vdW-DF-cx run on CoTe (P63/mmc) finished: calculated band gap = 0.00 eV
HSE06@PBE run on tetragonal gallium aluminum arsenide GaAlAs2 (P-4m2, tetragonal) finished: calculated band gap = 1.88 eV
GW (G0W0@PBE) run on In3AlN4 (P3m1) finished: calculated band gap = 0.72 eV
DFT-r2SCAN run on tetragonal Al2As3B (I-4m2, tetragonal), -1% biaxial strain in the (110) plane finished: calculated band gap = 0.98 eV
DFT-PBE run on B2 MgSc (Pm-3m, cubic) finished: calculated band gap = 0.00 eV
HSE06@PBE run on cubic cadmium fluoride, -0.8% biaxial strain in the (001) plane finished: calculated band gap = 5.13 eV [experimental value: unstrained CdF2 (Fm-3m): optical gap = 8.0 eV (reflection spectroscopy)]
DFT-PBE run on BAlP2 (R3m) finished: calculated band gap = 0.47 eV
DFT-PBE run on Cu3Au-type Cu3Pt, +1.2% uniaxial strain along [001] finished: calculated band gap = 0.00 eV [experimental value: unstrained Cu3Pt (ordered L1_2, Pm-3m): band gap = 0 eV (metallic, no gap)]
HSE06@PBE run on tetragonal lithium indium oxide (I41/amd, tetragonal) finished: calculated band gap = 3.36 eV [experimental value: band gap = 4.0 eV (tetragonal, powder, UV-vis diffuse reflectance)]
DFT (LDA) run on ceria (CeO2) (Fm-3m, cubic), +0.75% biaxial strain in the (001) plane finished: calculated band gap = 1.80 eV [experimental value: unstrained CeO2 (Fm-3m): band gap = 3.2 eV (bulk)]
HSE06@PBE run on tetragonal platinum(II) sulfide, +3% uniaxial strain along [001] finished: calculated band gap = 1.34 eV [experimental value: unstrained PtS (P42/mmc): optical gap = 0.8 eV (298 K)]
DFT-HSE06 run on trigonal AlBN2 (P3m1, trigonal) finished: calculated band gap = 5.47 eV
HSE06+D3(BJ)-ATM run on TaGaN2 (P3m1), on the lattice of TaAlN2 finished: calculated band gap = 0.00 eV
DFT (LDA) run on hexagonal rhodium aluminide (P63/mmc, hexagonal) finished: calculated band gap = 0.00 eV
HSE06@PBE run on CaGaSiH (P3m1) finished: calculated band gap = 0.66 eV
HSE06@PBE run on trigonal yttrium aluminum nitride YAlN2 (P3m1, trigonal), +1% biaxial strain in the (0001) plane finished: calculated band gap = 2.91 eV
DFT-PBEsol run on cubic NbW3 intermetallic (Pm-3m, cubic) finished: calculated band gap = 0.00 eV
DFT (LDA) run on cubic BIn3Sb4 (P-43m, cubic) finished: calculated band gap = 0.00 eV
HSE06@PBE run on CuAu-ordered GaInP2 finished: calculated band gap = 1.74 eV [experimental value: GaInP2 (phase not stated): band gap = 1.83 eV (p-type)]
PBE+D4 run on 2H-silicon carbide, +1.6% biaxial strain in the (11-20) plane finished: calculated band gap = 2.16 eV [experimental value: unstrained SiC (2H, P63mc): band gap = 3.3 eV (298 K, indirect, approximate)]
GW (G0W0@PBE) run on antifluorite K2Se (Fm-3m) finished: calculated band gap = 3.80 eV
HSE06@PBE run on beta-cristobalite silica (I-42d, tetragonal), +2.25% biaxial strain in the (001) plane, other dimensions held finished: calculated band gap = 7.55 eV [experimental value: unstrained SiO2 (amorphous, fused silica): band gap = 9.0 eV (298 K)]
HSEsol run on tetragonal K4SSe (P4/mmm, tetragonal) finished: calculated band gap = 3.14 eV
DFT-PBEsol run on zinc-blende ZnSe (F-43m), +1.5% biaxial strain in the (001) plane finished: calculated band gap = 1.11 eV [experimental value: unstrained ZnSe (F-43m): band gap = 2.58 eV (298 K, direct)]